Computed values

SCAN predicts that Ta₂CSi (R-3m) has a mean density of states in a window of roughly ±0.2 eV centred on EF of 0.626 states/eV per atom and an average Fermi velocity of 5.398 10⁵ m/s. When unstrained BaTiO3 (cubic perovskite, Pm-3m) is measured, the bulk modulus is 200 GPa. BLYP predicts that barium metatitanate (Pm-3m) (on the lattice of BaTaO3) has a bulk modulus B0 of 107 GPa. LDA gives GaSbTe₃ (R3m) a mean density of states in a window of roughly ±0.2 eV centred on EF of 0.346 states/eV per atom. Experiment gives Cu2In (P63/mmc) a formation enthalpy of -24 kJ/mol (η). WC gives Ni2In-type Cu₂In a formation energy of 0.10 eV per atom. GW (G₀W₀@PBE) predicts that rubidium hydride (Fm-3m) (on the lattice of KH) has a theoretical band gap Eg of 5.00 eV. PET-OMat-S (machine-learned potential) gives RuCo2NiSi8 (C2/m) a lowest zone-center optical phonon frequency (negative if imaginary) of 90.42 cm⁻¹. In experiments on SnTe (Fm-3m), the volume is 31.55 Å³/atom (diffraction). WC predicts that rock-salt SnTe (Fm-3m) has a cell volume per atom of 31.0 Å3/atom. r²SCAN predicts that SrFeNSe₂ (P4/mmm) (remark: doubtful: it includes the strain energy of another functional's geometry) has a formation energy of -0.57 eV per atom. PBE predicts that a sheet of GeO has a theoretical direct band gap of 2.100 eV. PBE predicts that the palladium bismuth aluminum iodide Pd₃Bi₂AlI₂ (I-4m2) has a mean density of states in a window of roughly ±0.2 eV centred on EF of 0.379 states/eV per atom. PBE+D3(BJ) predicts that the scandium vanadium iodide ScVI₆ (P-31m) has a formation energy of -1.15 eV per atom. PBE predicts that the barium strontium manganese oxide BaSrMn₂O₆ (P-6m2) (spins ferromagnetic) (remark: doubtful: the gap is so narrow that the bands may be inverted) has an effective mass of electrons of 0.85 mₑ. rigid-ion Morse (force field) predicts that cuprite red copper oxide (+2.4% biaxial strain in the (001) plane) has a strain energy of -1.237 meV per atom and a mean in-plane stress σ∥ (positive = tensile) of -0.662 GPa. PET-OMat-S (machine-learned potential) predicts that ZrHf3Si2Ge2 (Pmm2) (remark: without LO-TO splitting) has a top zone-centre optical mode of 333 cm⁻¹. PBEsol gives the tantalum hafnium nitride TaHf₃N₄ (R-3m) (at 1.5 GPa) a mean density of states in a window of roughly ±0.2 eV centred on EF of 0.339 states/eV per atom. r²SCAN gives zincblende SiGe (F-43m) a formation energy of 0.01 eV per atom. SevenNet-0 (machine-learned potential) gives the platinum palladium silicide PtPd₅Si₃ (Amm2) (+1.5% uniaxial strain along [001]) a strain energy of 0.667 meV per atom and a uniaxial normal stress (compression negative) of 0.975 GPa. In the lab, Ta (Im-3m) at ambient pressure shows a transverse speed of sound of 2.09 km/s and a Debye temperature of 240 K (low-temperature value). In the lab, Ta (bcc, Im-3m) at ambient pressure shows a longitudinal speed of sound of 4100 m/s. MACE-MPA-0 (machine-learned potential) predicts that Ta (Im-3m) (at 2 GPa) has a polycrystalline longitudinal sound velocity of 4.014 km s⁻¹, a transverse sound velocity vt of the polycrystalline aggregate of 1.492 km s⁻¹ and a Debye temperature from elastic wave velocities of 192.0 K. GFN1-xTB (tight binding) predicts that Bi₃Te₂Se (P3m1) (-2.4% biaxial strain in the (0001) plane) has a strain energy of 5.944 meV per atom and a mean in-plane stress σ∥ (positive = tensile) of -1.339 GPa. vdW-DF-C09 gives BST 50/50 (Pm) (at 3 GPa) (remark: doubtful) a cell volume per atom of 12.1 Å3/atom. GFN1-xTB (tight binding) predicts that the chromium titanium vanadium carbide CrTi₂VC₄ (C2/m) (-0.8% biaxial strain in the (100) plane) has a cell volume per atom of 8.5 Å3/atom. MACE-MPA-0 (machine-learned potential) predicts that Pb2TiRuO6 (P4/mmm) has a stiffness matrix element C44 of 66.90 GPa, a Poisson's ratio from the Hill-averaged bulk and shear moduli of 0.332, a polycrystalline longitudinal sound velocity of 5.548 km s⁻¹, a transverse sound velocity vt of the polycrystalline aggregate of 2.780 km s⁻¹ and a Debye temperature from elastic wave velocities of 398.4 K. LAK predicts that Mn₆ZnGeC₂ (P4/mmm) has a mean density of states in a window of roughly ±0.2 eV centred on EF of 0.578 states/eV per atom, a spin polarisation in the vicinity of the Fermi level of -4.43 % and a largest on-site spin moment of 3.115 μ_B. LDA gives the scandium indium aluminum nitride ScInAlN₃ (P3m1) an effective mass of electrons of 0.51 mₑ.